Simulation summary

HSE gives Nb2Ru3Mo4 (P-3m1) a calculated band gap of 0.00 eV.
DFT-LDA predicts that ScCuP2Se6 (P-31c) has a calculated minimum vertical band gap of 0.875 eV.
MACE-MPA-0 (machine-learned potential) gives Hf4CO (I41md) an average volume per atom of 15.8 Å³/atom.
HSE06+D3(BJ) gives CuSiO3 (Pmma) (-1.6% (001) biaxial strain) (remark: not the ground state) a magnetization M of 0.20 μ_B/atom.
r²SCAN predicts that ordered AlP0.8As0.2 (R-3m) has an average DOS within approximately ±0.2 eV of the Fermi level of 0.260 states/eV per atom, a VRH shear modulus G of 61.32 GPa, a polycrystalline Young's modulus (Hill) of 153.9 GPa, a second-order elastic constant C11 of 186.7 GPa, a second-order elastic constant C12 of 64.40 GPa and a second-order elastic constant C13 of 65.34 GPa.
vdW-DF-C09 predicts that Bi2Te3-type In2Te3 has an average volume per atom of 30.3 Å³/atom. When In2Te3 (F-43m) is measured, the volume is 35.18 Å³/atom (diffraction).
MACE-MPA-0 (machine-learned potential) predicts that Sn2ZrGe3Se12 (P1) has a VRH shear modulus G of 8.34 GPa, a polycrystalline Young's modulus (Hill) of 20.20 GPa, a Poisson's ratio νH in the Hill approximation of 0.210, an aggregate compressional wave velocity VP of 2.242 km s⁻¹, a transverse sound velocity vt of the polycrystalline aggregate of 1.358 km s⁻¹ and a Debye temperature ΘD from the average sound velocity of 143.1 K.
GGA-PBEsol gives Pb3Zn5S6Te2 (P3m1) (cell parameters taken from Cd3Zn5S6Te2) a directional harmonic mean hole mass ⟨1/mh*⟩⁻¹ of 1.186 m_e.
evGW@r2SCAN gives Na3Ag3Bi2 (R-3m) a calculated minimum vertical band gap of 0.695 eV and a median energy of optical excitations of 2.003 eV.
GGA-PBEsol gives Ti4IrCo (P4/mmm) (+2.4% shear strain between [100] and [001]) an average distance from each atom to its closest neighbor of 2.585 Å, a minimum first-shell coordination distance d_min of Ti of 2.532 Å and a d_max from Ti to its first coordination shell of 3.325 Å.
WC predicts that ZnGaSbS (R3m) (remark: doubtful: it includes the strain energy of another functional's geometry) has a ΔHf of -0.32 eV/atom.
r2SCAN+D3(BJ) gives ReW3Se7Te (P3m1) an average volume per atom of 20.9 Å³/atom.
GGA-PBEsol gives ZrMo2CrN4 (P3m1) an average DOS within approximately ±0.2 eV of the Fermi level of 0.462 states/eV per atom, a spin polarization near the Fermi level of 24.30 % and a largest atomic spin magnetic moment of 1.251 Bohr magnetons.
PBE+U gives BiSbCrO5 (P-1) an average volume per atom of 14.3 Å³/atom.
GGA-PBEsol gives CdSiP2 (I-42d) (-2.4% uniaxial strain along [110], other dimensions held) a calculated band gap of 1.22 eV. Measurements on unstrained CdSiP2 (chalcopyrite, I-42d) find a band gap of 2.2 eV (298 K).
PET-OMAD-S (machine-learned potential) predicts that ScAuIn5 (P4/mmm) has an average volume per atom of 22.8 Å³/atom.